Simulation summary

Calculations on orthorhombic InAlSbAs [Pmm2, orthorhombic] (lattice fixed to that of InGaSbAs) with DFT (PBEsol) yield a harmonic average of the effective mass of holes over crystal directions of 0.074 m₀. Calculations on cubic Mg$_{6}$GeO$_{8}$ [Fm-3m, cubic] with WC yield a harmonic average of the effective mass of holes over crystal directions of 2.466 m₀. Calculations on beta-CuAlO$_{2}$ with DFT (PBEsol) yield a cell volume per atom of 10.9 A^3/atom. As measured, CuAlO2 (R-3m) has a volume of 10.04 Å³/atom (diffraction). With DFT (r2SCAN), we obtain for hexagonal Ti$_{2}$MoCu$_{6}$ [P6/mmm, hexagonal] (under 4.5 GPa) a cell volume per atom of 12.6 A^3/atom. With MACE-MPA-0 (machine-learned potential), we obtain for tetragonal Rh$_{4}$CuAl$_{5}$ [P4/mmm, tetragonal] a formation energy per atom of -0.92 eV atom⁻¹. With PBEsol+DMFT, we obtain for FeCo4Zn5 [P4/mmm] a largest persistent d-electron local moment in the paramagnet of 2.030 μB and a largest instantaneous d-shell magnetic moment of 2.420 μB. Calculations on monoclinic Y$_{2}$SnTe$_{4}$ [Cm, monoclinic] (under 0.5 GPa) with GLLB-SC yield a harmonic average of the effective mass of holes over crystal directions of 0.728 m₀. Calculations on hexagonal SrNbO$_{3}$ [P6$_{3}$mc, hexagonal] (under 15 GPa) with DFT (r2SCAN) yield a calculated band gap of 0.00 eV. With MACE-MPA-0 (machine-learned potential), we obtain for rhombohedral Y$_{3}$C [R-3m, rhombohedral] (under 1 GPa) a cell volume per atom of 25.5 A^3/atom. Calculations on trigonal LaTiAl$_{2}$O$_{6}$ [P-3m1, trigonal] (lattice fixed to that of LaLuAl$_{2}$O$_{6}$) with DFT (PBEsol) yield a N(E) within ~0.2 eV of E$_{F}$ of 0.408 states/eV per atom, a spin polarisation near the Fermi level of 99.95 % and a maximum atom-resolved spin moment of 0.899 μB. With TASK, we obtain for beta-Al2TiO5 [Cmcm] (+1% uniaxial strain along [001]) a calculated band gap of 3.87 eV. Calculations on AuCu [Pm-3m] with r2SCAN-L yield a N(E) within ~0.2 eV of E$_{F}$ of 0.308 states/eV per atom and an average Fermi velocity of 10.68 10⁵ m/s. With hybrid DFT (HSE06), we obtain for tetragonal Zn$_{4}$Cu$_{3}$ [I4/mmm, tetragonal] (uniaxially strained by +3% along [110], zero transverse strain) a N(E) within ~0.2 eV of E$_{F}$ of 0.200 states/eV per atom. With DFT (PBEsol), we obtain for Hg5PbS3Se3 [P3m1] a formation energy per atom of -0.18 eV atom⁻¹. Calculations on orthorhombic OsTl$_{2}$ [Fddd, orthorhombic] with PET-OMAD-S (machine-learned potential) (remark: doubtful) yield a polycrystalline shear modulus in the Voigt-Reuss-Hill approximation of 25.06 GPa, a Young's modulus (Voigt–Reuss–Hill average) of 67.82 GPa, a polycrystalline Poisson's ratio ν (Hill average) of 0.353, a v$_{L}$ (polycrystal) of 2.795 km/s, a speed of sound (shear waves, polycrystal) of 1.331 km/s and an elastic Debye temperature θ$_{D}$ of 155.8 K. With optB88-vdW, we obtain for Ta4Au [Fmmm] (+1.6% biaxial strain in the (001) plane) a N(E) within ~0.2 eV of E$_{F}$ of 0.934 states/eV per atom. With DFT (r2SCAN), we obtain for tetragonal LiCu$_{2}$AgZrSe$_{4}$ [P-42m, tetragonal] ([001], [100] shear strain component = +4.5%) an E$_{strain}$ of 2.273 meV per atom and a stress in shear of 0.634 GPa. With DFT (r2SCAN), we obtain for Sc4Pt3Zn [P4/mmm] (-1.6% biaxial strain in the (001) plane) (remark: doubtful) an E$_{strain}$ of 6.631 meV per atom. With hybrid DFT (HSE06), we obtain for CuPTe3 [Cmc21] a N(E) within ~0.2 eV of E$_{F}$ of 0.046 states/eV per atom. With DFT (PBEsol), we obtain for orthorhombic Ba$_{2}$MgBi$_{2}$ [Cmc2$_{1}$, orthorhombic] (ε_[010] = -1.6%, uniaxial) a harmonic average of the effective mass of holes over crystal directions of 0.203 m₀, an E$_{strain}$ of 1.117 meV per atom and a uniaxial stress σ (positive in tension) of -0.536 GPa. Calculations on tetragonal Ag$_{2}$CuNTe$_{4}$ [P-42$_{1}$m, tetragonal] with DFT (PBEsol) yield a formation energy per atom of 0.33 eV atom⁻¹. With MACE-MPA-0 (machine-learned potential), we obtain for YAlO3 [R-3c] a formation energy per atom of -3.43 eV atom⁻¹. When YAlO3 (perovskite, Pnma) is measured, the formation enthalpy is -1813.4 kJ/mol (298 K). Calculations on monoclinic ScNaV$_{2}$O$_{7}$ [C2, monoclinic] with DFT (r2SCAN) yield a formation energy per atom of -2.89 eV atom⁻¹. With hybrid DFT (HSE06), we obtain for Ag6Si [P4/mmm] a cell volume per atom of 18.1 A^3/atom.